| formula | symmetry | case | functional | volume [Å³/atom] | experiment |
|---|---|---|---|---|---|
| In₂Ag₃Ni₃ | Pm, no. 6 | - | DFT (PBEsol) | 15.0 | - |
| Fe₇Tb₄Ge₆ | Im3̄m, no. 229 | - | DFT (PBE) | 16.5 | - |
| Co₆HfGe₆ | P6/mmm, no. 191 | -2.4% biaxial strain in the (0001) plane | PET-OMat-S (machine-learned potential) | 12.7 | - |
| MoN | P6₃/mmc, no. 194 | - | PET-OMat-S (machine-learned potential) | 10.1 | MoN (P63mc): volume = 10.01 Å³/atom (diffraction) |
| HfSiO4 | P-3m1 | at 1 GPa | DFT (PBE) | 22.4 | HfSiO4 (I41/amd) at ambient pressure: volume = 10.73 Å³/atom (diffraction) |
| RhTe | Fm-3m | - | PET-OMAD-S (machine-learned potential) | 20.0 | RhTe (P63/mmc): volume = 19.51 Å³/atom (diffraction) |
| α-Bi | - | - | PET-OMAD-S (machine-learned potential) | 34.4 | volume = 35.38 Å³/atom (diffraction) |
| Zn5S3Se2 | I-4m2 | - | r2SCAN meta-GGA | 20.8 | - |
| Ge₂SSe | R3̄m, no. 166 | - | PET-OMAD-S (machine-learned potential) | 20.2 | - |
| Ga₄P₂AsSb | R3m, no. 160 | - | GFN1-xTB (tight binding) | 24.4 | - |
| B1 PbS | - | at 4 GPa | SCAN | 24.8 | PbS (Fm-3m) at ambient pressure: volume = 25.98 Å³/atom (200 K, diffraction) |
| SnSiGe2 | P3m1 | -2% biaxial strain in the (0001) plane | PET-MAD-S 1.6 (machine-learned potential) | 24.3 | - |
| antiperovskite InLa₃C | - | - | DFT (PBEsol) | 28.0 | - |
| Al₃RhIr₂ | P4/mmm, no. 123 | - | r2SCAN meta-GGA | 13.4 | - |
| TaScO₄ | P4̄m2, no. 115 | - | r2SCAN meta-GGA | 10.6 | - |
| Hf₂CH | R3̄m, no. 166 | - | PET-OMat-S (machine-learned potential) | 12.3 | - |
| B2 NbRu | Pm-3m | - | RPBE | 16.2 | volume = 16.14 Å³/atom (diffraction) |
| SnCd₂Pb₂Se₅ | R3m, no. 160 | - | DFT (PBEsol) | 25.5 | - |
| CdSe | P6̄m2, no. 187 | - | DFT-LDA | 22.1 | CdSe (P63mc): volume = 28.05 Å³/atom (diffraction) |
| FeCdRbF₆ | Imma, no. 74 | - | PBE+U | 17.6 | - |
| AlN | Fm3̄m, no. 225 | - | DFT (PBEsol) | 8.3 | AlN (P63mc): volume = 10.43 Å³/atom (diffraction) |
| VPb₂LuO₆ | P4/mmm, no. 123 | - | r2SCAN meta-GGA | 13.5 | - |
| ZnRh2O4 | Fd-3m | +2% biaxial strain in the (001) plane | DFT (PBE) | 11.6 | unstrained ZnRh2O4 (Fd-3m): volume = 11.12 Å³/atom (diffraction) |
| polar orthorhombic ZrO₂ | - | - | r2SCAN meta-GGA | 11.4 | volume = 11.28 Å³/atom (diffraction) |
| wurtzite GaAs | P6₃mc, no. 186 | - | PBE+D4 | 22.7 | GaAs (F-43m): volume = 22.59 Å³/atom (diffraction) |
| wurtzite LiBr | - | - | DFT (PBEsol) | 24.5 | LiBr (Fm-3m): volume = 20.81 Å³/atom (diffraction) |
| GeBi₄Te₇ | P3̄m1, no. 164 | - | rVV10 | 34.8 | - |
| Ta₂O₅ | Cmmm, no. 65 | +4.5% biaxial strain in the (001) plane | PET-MAD-S 1.6 (machine-learned potential) | 15.0 | unstrained Ta2O5 (Pmmm): volume = 12.73 Å³/atom (diffraction) |
| CoNiNa₂As₂ | P4̄m2, no. 115 | -2.25% biaxial strain in the (110) plane | PET-OMat-S (machine-learned potential) | 17.7 | - |
| SnO₂ | C2/c, no. 15 | - | optB88-vdW | 16.7 | SnO2 (P42/mnm): volume = 11.92 Å³/atom (diffraction) |
| MoTaS₂Te₂ | P6̄m2, no. 187 | - | DFT-LDA | 20.3 | - |
| wurtzite GaSb | - | -1% biaxial strain in the (0001) plane | vdW-DF-C09 | 28.9 | - |